{"formula": "wolframite-type NiMoO₄", "xc": "optB88-vdW", "remark": "not the ground state", "total magnetic moment per atom [μ_B/atom]": 0.3}
{"formula": "NbTiPd2Cu2Al2", "sg": "P-4m2", "xc": "r²SCAN", "resistivity ρ at 300 K [μΩ cm]": 45}
{"formula": "ZrVGe", "sg": "P4/nmm, #129", "xc": "vdW-DF2", "density of states within about 0.4 eV of the Fermi energy [states/eV per atom]": 0.577}
{"formula": "Cu₃AsSe₄", "sg": "P-43m, #215", "case": "at a pressure of 0.5 GPa", "xc": "SevenNet-0 (machine-learned potential)", "lowest zone-center optical phonon frequency (negative if imaginary) [cm⁻¹]": 38.64}
{"formula": "KCl₂", "sg": "C2/m, #12", "xc": "PET-OMAD-S (machine-learned potential)", "volume [Å³ per atom]": 31}
{"formula": "BeMgSn2As4", "sg": "I-4", "xc": "r²SCAN", "remark": "doubtful", "directionally averaged lattice thermal conductivity κ_L at 300 K [W m⁻¹ K⁻¹]": 15.54, "in-plane (⊥ c) lattice thermal conductivity at 300 K [W m⁻¹ K⁻¹]": 15.77, "κ_L along the c axis at 300 K [W m⁻¹ K⁻¹]": 15.08, "average lattice thermal conductivity of the isotopically pure crystal at 300 K [W m⁻¹ K⁻¹]": 16.17}
{"formula": "Cu2ZnGeTe4", "sg": "I-4", "case": "-1.5% biaxial strain in the (001) plane, other dimensions held", "xc": "HSE06", "calculated bandgap energy [eV]": 0.7}
{"formula": "zincblende AlSb", "case": "biaxially strained by -1.5% in the (110) plane", "xc": "r²SCAN", "static k value": 11, "lab value": "unstrained AlSb (F-43m): static permittivity 12.04"}
{"formula": "MoSnS₂Te₂", "sg": "C2, #5", "xc": "B3LYP", "calculated bandgap energy [eV]": 1.6}
{"formula": "K2ZrWO6", "sg": "Fm-3m", "xc": "PBEsol", "heat of formation [eV atom⁻¹]": -2.6}
{"formula": "CsRb₃TeSe", "sg": "I2₁2₁2₁, #24", "xc": "LDA", "ω_max(Γ) of the simulation cell [cm⁻¹]": 107.5}
{"formula": "CeNiGe3", "sg": "Fmm2", "xc": "PBEsol+SOC", "total magnetic moment per atom [μ_B/atom]": 0.1}
{"formula": "NbMoSe₃Te", "sg": "P3m1, #156", "xc": "TM", "remark": "doubtful: a missing or small moment may come from starting with too little spin, or none", "density of states within about 0.2 eV of the Fermi energy [states/eV per atom]": 0.602, "maximum site-projected spin moment [Bohr magnetons]": 0.015}
{"formula": "FeAu", "sg": "P4/nmm, #129", "xc": "r²SCAN", "lowest zone-center optical phonon frequency (negative if imaginary) [cm⁻¹]": 37.70}
{"formula": "Sc₄SbTe₄", "sg": "C2/m, #12", "xc": "PBEsol", "remark": "without LO-TO splitting", "maximum zone-center phonon frequency (no LO-TO splitting) [cm⁻¹]": 232}
{"formula": "PbB₂S₄", "sg": "I422, #97", "xc": "r²SCAN", "heat of formation [eV atom⁻¹]": -0.6}